Calculated properties

Formula; Symmetry; Functional; B0 [GPa]; experimental value
B2 LaAg; -; r²SCAN0; 56; bulk modulus = 48.9 GPa (270 K, from measured elastic constants)
cubic Mg2Ge; -; r²SCAN+rVV10; 57; bulk modulus = 54.6 GPa (single crystal, from measured single-crystal elastic constants)
B3 BeTe; -; optB88-vdW; 57; bulk modulus = 66.8 GPa (zinc blende (B3), powder, 300 K)
Pd; Fm-3m, #225; optB86b-vdW; 184; bulk modulus = 180.8 GPa (298 K, isothermal)
cubic Hf3N4; I-43d, #220; B3LYP; 161; bulk modulus = 227 GPa (powder, compression measurements)
hcp Zn; -; HSE06+D3; 82; bulk modulus = 60 GPa
RbTi2(PO4)3; R-3c, #167; BLYP; 112; bulk modulus = 104 GPa (R-3c, single crystal, high-pressure single-crystal XRD)
geikielite (MgTiO3); R-3, #148; optB86b-vdW, under hydrostatic pressure; 168; bulk modulus = 161 GPa (single crystal, high-pressure single-crystal X-ray diffraction)
spherocobaltite (CoCO3); -; vdW-DF3-opt2, Reuss's bound, as under hydrostatic pressure; 126; bulk modulus = 125 GPa (calcite structure, powder, 300 K, high-pressure energy-dispersive XRD)
CdSb; Pbca, #61; PBE0; 46; -
bct In; -; SCAN; 41; bulk modulus = 41.1 GPa (tetragonal, 298 K)
diaspore (AlO(OH)); Pnma; RPBE; 123; bulk modulus = 145.3 GPa (ultrasonics by Haussühl)
InVO4; Cmcm, #63; B3LYP, Reuss's bound, as under hydrostatic pressure; 81; bulk modulus = 69 GPa (powder, synchrotron X-ray diffraction in a diamond-anvil cell)
filled skutterudite CeFe4P12; -; PBEsol, Reuss's bound at 300 K, on the crystal relaxed again in that; 172; bulk modulus = 162 GPa (filled skutterudite, high-pressure X-ray diffraction)
KTaO3; Pm-3m, #221; r²SCAN+D4; 211; bulk modulus = 235 GPa (cubic perovskite, adiabatic)
chalcopyrite-type ZnSiP2; -; RPBE; 78; bulk modulus = 97.5 GPa (powder)